According to DD-r2SCANH with spin-orbit coupling, CsRu(CN)₃ in Fm3̄m has a calculated bandgap energy of 5.04 eV.

According to r2SCAN+U, La2NiTiO6 in P21/m has a calculated bandgap energy of 2.88 eV.

According to r2SCAN meta-GGA, HfGeNbN4 in C2221 has a calculated bandgap energy of 0.00 eV.

At the HSE06 hybrid DFT level, cesium cadmium telluride (Cs₄CdTe₃) in P2₁3 shows a calculated bandgap energy of 2.81 eV.

At the DD-r2SCANH level, KMgHF₂ in Pmma shows a calculated bandgap energy of 8.67 eV.

According to HSE06 hybrid DFT, TlAuGeTe₃ in P4/mcc has a calculated bandgap energy of 0.81 eV.

At the HSE06 hybrid DFT level, CuAl₃O₂N₂ in P3̄m1 shows a calculated bandgap energy of 4.02 eV.

According to HSE06 hybrid DFT, SrZn2N2 in P-3m1 has a calculated bandgap energy of 1.65 eV. In experiments on SrZn2N2 (P-3m1), the band gap is 1.6 eV (powder).

According to r2SCAN meta-GGA, LiYMgWN₄ in Pc has a calculated bandgap energy of 3.43 eV.

At the r2SCAN meta-GGA level, Sc2AlO4 in Fd-3m shows a calculated bandgap energy of 0.00 eV.

According to DD-r2SCANH, alpha-sodium vanadium trioxide in C2/c has a calculated bandgap energy of 6.53 eV. When it is measured, the band gap is 3.1 eV (powder, 295 K, diffuse reflectance).

At the HSE06 hybrid DFT level, Ca₂As₂O₇ (dicalcium diarsenate) in Imma shows a calculated bandgap energy of 3.12 eV.

At the DD-r2SCANH level, CaCo2O4 in Pnma shows a calculated bandgap energy of 3.26 eV.

According to DD-r2SCANH, LiScF4 in I41/a has a calculated bandgap energy of 12.18 eV.

According to HSE06 hybrid DFT, calcium tantalum niobium oxide (Ca₃Ta₂Nb₄O₁₂) in Pmm2 has a calculated bandgap energy of 1.98 eV.

At the HSE06 hybrid DFT level, PtI₂ (platinous iodide) in Cmce shows a calculated bandgap energy of 0.44 eV.

According to HSE06 hybrid DFT, TaOBr₂ in Pmmn has a calculated bandgap energy of 1.79 eV.

According to r2SCAN meta-GGA, tantalum tungsten boride (Ta₃W₂B₁₂) in R3̄m has a calculated bandgap energy of 0.00 eV.

According to r2SCANh, SnGe₃S₄ in R3 has a calculated bandgap energy of 2.28 eV. Experimentally, Ge0.75Sn0.25S (Pnma) has a band gap of 1.4 eV (nanostructure, diffuse reflectance).

At the HSE06+D3 level, Sb₂TeSe₂ in R3̄m shows a calculated bandgap energy of 0.43 eV.

According to r2SCAN+rVV10, Tl₅IBr₈ in I4̄ has a calculated bandgap energy of 0.99 eV.

According to HSE06 hybrid DFT, thallium magnesium tin telluride (Tl₂MgSnTe₄) in I4̄2m has a calculated bandgap energy of 0.95 eV.

According to r2SCAN meta-GGA, calcium aluminum carbide (CaAl₂C₂) in P3̄m1 has a calculated bandgap energy of 1.12 eV.

According to r2SCAN meta-GGA, Ce2Ta3V3S12 in P-62m has a calculated bandgap energy of 0.00 eV.